AM05 run on Li-Ag compound Li8Ag (space group I4/mmm) finished: volume = 18.1 Å³/atom
TPSS run on Ni (space group Fm-3m) finished: volume = 10.5 Å³/atom; vs measured: volume 10.94 Å³/atom (293 K, diffraction)
r2SCAN run on SnGePb4 (space group Cm), at 4 GPa finished: volume = 34.0 Å³/atom
rev-vdW-DF2 run on SnS2 (tin sulfide) (space group R-3m), under uniaxial strain of -1.2% in the [1-100] direction finished: volume = 23.3 Å³/atom
PET-OMat-S (machine-learned potential) run on Nb-Fe-Al compound NbFe2Al (space group P4/mmm) finished: volume = 13.1 Å³/atom
PBEsol run on CrI3 (space group Pm-3m) finished: volume = 30.8 Å³/atom
r2SCAN run on GaAlN2 (gallium aluminum nitride) (space group Cm) finished: volume = 10.9 Å³/atom
GAM run on AcOH (space group R-3m) finished: volume = 18.2 Å³/atom